Pu<sub>4</sub>SeS<sub>3</sub> (Pm-3m) by PBEsol -> cell volume per atom 21.7 Å^3/atom
BeCuSeTe (Cc) by rSCAN -> cell volume per atom 21.1 Å^3/atom
Pb<sub>3</sub>BiRu<sub>2</sub> (C2/m) by PBEsol -> cell volume per atom 24.4 Å^3/atom
BeCs<sub>4</sub>P<sub>2</sub> (R-3m) by r2SCAN -> cell volume per atom 40.9 Å^3/atom
2H-BaNiO3 (P63/mmc) by TM -> cell volume per atom 13.1 Å^3/atom; vs experiment: volume 13.20 Å³/atom (diffraction)
Ga<sub>3</sub>SiCP<sub>2</sub>N (Pm) by MS-B86bl -> cell volume per atom 15.2 Å^3/atom
Zr3Ni4Si4 (Immm) by PBEsol -> cell volume per atom 14.0 Å^3/atom
HfNbCSn (P63mc) by r2SCAN -> cell volume per atom 16.5 Å^3/atom
Mo3PtSe4Te4 (R3m) by PBEsol -> cell volume per atom 22.6 Å^3/atom
Zr2GaS4 (P2/m) by PET-OMat-S (machine-learned potential) -> cell volume per atom 24.1 Å^3/atom
Fe<sub>2</sub>Mn (Fmmm) by PET-OMat-S (machine-learned potential) -> cell volume per atom 11.2 Å^3/atom
WMgCa<sub>2</sub>N<sub>4</sub> (Pmn2<sub>1</sub>) by r2SCAN -> cell volume per atom 15.4 Å^3/atom
La<sub>2</sub>Ba<sub>2</sub>Si<sub>3</sub>Ge (Cm) by r2SCAN -> cell volume per atom 29.5 Å^3/atom
Li3WO3F3 (R3) by r2SCANh -> cell volume per atom 10.1 Å^3/atom
InAg<sub>2</sub>BS<sub>4</sub> (I-4) by PBEsol -> cell volume per atom 19.6 Å^3/atom
Mn4FeRu3Ni4Ga4 (P-43m) by r2SCAN -> cell volume per atom 12.5 Å^3/atom
Ga<sub>2</sub>In<sub>3</sub>As<sub>5</sub> (C2) by MACE-MPA-0 (machine-learned potential) -> cell volume per atom 27.3 Å^3/atom
Sn<sub>4</sub>SeS<sub>3</sub>Te<sub>4</sub> (Cm) by r2SCAN+rVV10 -> cell volume per atom 28.6 Å^3/atom
GaCu<sub>2</sub>Nb (P4/mmm) by BEEF-vdW -> cell volume per atom 14.5 Å^3/atom
BiYO<sub>4</sub> (P2/c) by SevenNet-0+D3(BJ) (machine-learned potential) -> cell volume per atom 13.5 Å^3/atom
RhIr<sub>3</sub>Sr<sub>2</sub> (R-3m) by r2SCAN -> cell volume per atom 19.1 Å^3/atom
Rb2NbF2Br4 (C2/m) by WC -> cell volume per atom 29.0 Å^3/atom
In<sub>5</sub>Zn<sub>2</sub>Zr<sub>4</sub> (P2/m) by PBEsol -> cell volume per atom 20.3 Å^3/atom
SnHfCd<sub>2</sub>Cu<sub>4</sub>S<sub>8</sub> (Amm2) by MACE-MPA-0 (machine-learned potential) -> cell volume per atom 21.7 Å^3/atom
NbNi (P4/nmm) by vdW-DF2 -> cell volume per atom 15.6 Å^3/atom
SnAu<sub>5</sub>As<sub>2</sub> (Immm) by PBEsol -> cell volume per atom 19.4 Å^3/atom
Lu<sub>3</sub>YSi<sub>4</sub> (Cm) by r2SCAN -> cell volume per atom 20.3 Å^3/atom
Ga<sub>2</sub>In<sub>2</sub>TeS<sub>5</sub> (Cm) by r2SCAN+D3(BJ) -> cell volume per atom 24.0 Å^3/atom
CuAg<sub>2</sub>Co<sub>2</sub> (R3m) by PBEsol -> cell volume per atom 13.3 Å^3/atom
Ca<sub>2</sub>Cs<sub>2</sub>H<sub>2</sub>Cl<sub>3</sub>F (Fmmm) by PBEsol -> cell volume per atom 24.6 Å^3/atom
SnSr<sub>2</sub>Ba<sub>2</sub>S<sub>5</sub> (Cm) by r2SCAN -> cell volume per atom 29.5 Å^3/atom
TiSb3P (Pm) by r2SCAN -> cell volume per atom 24.1 Å^3/atom